| Formula | Space group | Case | Functional | Remark | Result | lab value |
|---|---|---|---|---|---|---|
| monoclinic CH6N4O4 | P21/c, No. 14 | external pressure of 8 GPa | HSE06+D3 | - | lattice parameter along the a axis 3.306 angstrom; lattice parameter b 12.98 angstrom; c-axis length 10.24 angstrom; D_calc 2.151 g cm⁻³; ⟨d_NN⟩ 1.120 angstrom; minimum distance from O to its nearest neighbors 1.244 angstrom | CH6N4O4 (P21/c): a = 3.701, b = 13.875 Å (single crystal, 296 K, single-crystal X-ray diffraction, on the paper's own axes) |
| scheelite-type yttrium orthovanadate | - | uniaxial [001] strain of -3% | DD-RSH-CAM | - | calculated VBM–CBM gap 5.75 eV | unstrained YVO4 (I41/amd): optical gap = 4.0 eV (approximate absorption edge) |
| monoclinic Ca2ZnSb2 | C2/m, No. 12 | - | r2SCAN+SOC | doubtful: the gap is so narrow that the bands may be crossed or inverted | calculated VBM–CBM gap 0.06 eV | - |
| tetragonal PtLi8 | I4/mmm, No. 139 | -2.4% isotropic strain within the (001) plane | r2SCAN | doubtful | lattice parameter along the a axis 8.459 angstrom | - |
| monoclinic GeClBr | C2/m, No. 12 | external pressure of 4 GPa | LDA | - | directionally averaged hole effective mass (harmonic mean) 0.939 m0 | - |
| tetragonal MnAg3Zn4 | P4/mmm, No. 123 | - | MACE-MPA-0 (machine-learned potential) | - | G_Hill 28.68 GPa; Hill-averaged Young's modulus 77.09 GPa; C11 123.7 GPa; C12 45.95 GPa; C13 76.77 GPa; C33 93.80 GPa | - |
| trigonal Ti3S2Te4 | P3m1, No. 156 | - | r2SCAN+D3(BJ) | - | D_calc 5.406 g cm⁻³; ⟨d_NN⟩ 2.608 angstrom; lattice parameter along the a axis 3.636 angstrom; c-axis length 19.27 angstrom; average first-shell bond length around the Ti site 2.578 angstrom | - |
| monoclinic RhCoNi2Ag2 | Cm, No. 8 | - | PBEsol | - | lattice parameter along the a axis 9.871 angstrom; lattice parameter b 2.668 angstrom; c-axis length 6.206 angstrom; D_calc 10.43 g cm⁻³; ⟨d_NN⟩ 2.495 angstrom; interaxial angle β in the conventional cell 105.4 degrees | - |
| trigonal PbCd5S6 | P3m1, No. 156 | - | SCAN | - | calculated smallest valence-to-conduction band gap at the same k-point 1.600 eV | - |
| CoCu | R-3m | at 10 GPa | r2SCAN | - | D_calc 9.506 g cm⁻³; ⟨d_NN⟩ 2.437 angstrom; shortest distance between copper and a neighbouring atom 2.437 angstrom | - |
| FeIrPt6 | I4/mmm | +2% biaxial strain in the (001) plane, other dimensions held | PBEsol | - | ⟨d_NN⟩ 2.725 angstrom; minimum distance from Ir to its nearest neighbors 2.704 angstrom; d_max from Ir to its first coordination shell 2.784 angstrom | - |
| C8H6N2O2Te4 | P-1 | - | r2SCAN-L | - | average DOS within approximately ±0.4 eV of the Fermi level 0.096 states/eV per atom | - |